First-principles data

Task: estimate the HSE result for Ag2SnS2Te [Cmc21].
Answer: a-axis length 12.51 Å, lattice parameter b 7.425 Å, cell length c 7.111 Å, theoretical density 5.290 g/cm3 and average distance from each atom to its closest neighbor 2.507 Å

Task: estimate the r²SCAN result for Zr2CoSi2 [C2/m].
Answer: a-axis length 9.912 Å, lattice parameter b 3.871 Å, cell length c 9.440 Å, theoretical density 6.219 g/cm3, average distance from each atom to its closest neighbor 2.464 Å and angle between the a and c axes of the conventional cell 118.7 °

Q: What does r²SCAN give for orthorhombic ordered Sr$_{0.5}$Ca$_{0.5}$NbO$_{3}$ [Pmn2$_{1}$] (ε_[010] = +2.25%, uniaxial)?
A: The a-axis length is 7.952 Å, the lattice parameter b is 5.798 Å, the cell length c is 5.555 Å, the theoretical density is 5.311 g/cm3, the average distance from each atom to its closest neighbor is 2.125 Å and the shortest Sr nearest-neighbour distance is 2.537 Å.

Experimentally, SmSF (P4/nmm) at ambient pressure has a = 3.884, c = 6.88 Å (single crystal, 293 K, single-crystal X-ray diffraction). Experimentally, SmSF (tetragonal PbFCl type, P4/nmm) at ambient pressure has a density of 6.49 g/cm³ (X-ray density).
Q: What does GGA-PBEsol give for tetragonal SmSF [P4/nmm] (pressure: 12 GPa)?
A: The a-axis length is 3.723 Å, the cell length c is 6.612 Å, the theoretical density is 7.301 g/cm3, the average distance from each atom to its closest neighbor is 2.511 Å, the shortest Sm nearest-neighbour distance is 2.399 Å and the first-shell Sm bond distance (max.) is 2.399 Å.

Task: estimate the r²SCAN result for W4Ni [I4/m] (-2% biaxial strain in the (001) plane).
Answer: a-axis length 6.709 Å, cell length c 3.298 Å, theoretical density 17.77 g/cm3, average distance from each atom to its closest neighbor 2.656 Å, shortest Ni nearest-neighbour distance 2.674 Å and first-shell Ni bond distance (max.) 2.674 Å

Task: estimate the r²SCAN result for trigonal Y$_{3}$P$_{2}$Bi [P-3m1].
Answer: a-axis length 4.120 Å, cell length c 20.78 Å, theoretical density 5.844 g/cm3, average distance from each atom to its closest neighbor 2.892 Å, shortest P nearest-neighbour distance 2.831 Å and first-shell P bond distance (max.) 2.890 Å

Q: What does GGA-PBEsol give for tetragonal ordered In$_{0.5}$Ga$_{0.5}$Sb [P-4m2]?
A: The a-axis length is 5.653 Å, the cell length c is 3.131 Å, the theoretical density is 7.105 g/cm3 and the average distance from each atom to its closest neighbor is 2.949 Å.

Experimentally, Sr3Fe2O4Cl2 (I4/mmm) has a = 4.01, c = 22.65 Å.
Task: estimate the r²SCAN result for tetragonal Sr$_{3}$Fe$_{2}$O$_{4}$Cl$_{2}$ [I4/mmm].
Answer: a-axis length 4.003 Å, cell length c 22.09 Å, theoretical density 4.779 g/cm3 and average distance from each atom to its closest neighbor 2.364 Å

Task: estimate the HSE result for orthorhombic magnesium mercury zinc telluride MgHg$_{2}$Zn$_{3}$Te$_{6}$ [Pmm2] (pressure: 2 GPa).
Answer: a-axis length 4.413 Å, lattice parameter b 4.419 Å, cell length c 18.78 Å, theoretical density 6.291 g/cm3, average distance from each atom to its closest neighbor 2.682 Å and shortest Te nearest-neighbour distance 2.640 Å

Q: What does r²SCAN give for tetragonal hafnium vanadium germanide Hf$_{2}$VGe$_{2}$ [P4/mbm]?
A: The a-axis length is 6.714 Å, the cell length c is 3.807 Å, the theoretical density is 10.71 g/cm3 and the average distance from each atom to its closest neighbor is 2.594 Å.

Q: What does r²SCAN give for monoclinic yttrium scandium gallium selenide Y$_{3}$ScGa$_{2}$Se$_{6}$ [Cm] ((100) biaxial strain, ε = +0.8%)?
A: The a-axis length is 6.951 Å, the lattice parameter b is 12.16 Å, the cell length c is 7.356 Å, the theoretical density is 5.212 g/cm3, the average distance from each atom to its closest neighbor is 2.822 Å and the shortest Ga nearest-neighbour distance is 2.895 Å.

Q: What does HSE give for orthorhombic ordered Ga$_{0.6}$Al$_{0.4}$P$_{0.8}$Sb$_{0.2}$ [Imm2] ((001) biaxial strain, ε = +3%)?
A: The a-axis length is 4.079 Å, the lattice parameter b is 4.082 Å, the cell length c is 27.24 Å, the theoretical density is 3.725 g/cm3, the average distance from each atom to its closest neighbor is 2.434 Å and the shortest Ga nearest-neighbour distance is 2.418 Å.